First-principles data

According to GLLB-SC, trigonal Mg3HgZn4Se8 [P3m1, No. 156] has a calculated bandgap energy of 1.4 eV. Experiment gives PdBr2 (C2/c) a volume of 27.39 Å³/atom (diffraction). At the LDA level, cubic PdBr2 [Pa-3, No. 205] shows a V/N of 21 A^3/atom. At the PET-OMAD-S (machine-learned potential) level, orthorhombic HgBe2Te3 [Imm2, No. 44] shows a lowest ω_opt(Γ) (< 0 if imaginary) of 39.50 cm^-1. According to r2SCAN, triclinic Mg3Zn3S5Se [P1, No. 1] (-2.4% uniaxial strain along [100]) has a reciprocal of the direction-averaged inverse hole effective mass of 0.621 m_e, a strain-induced change in total energy of 2.778 meV/atom and an axial stress under uniaxial loading (tensile positive) of -1.647 GPa.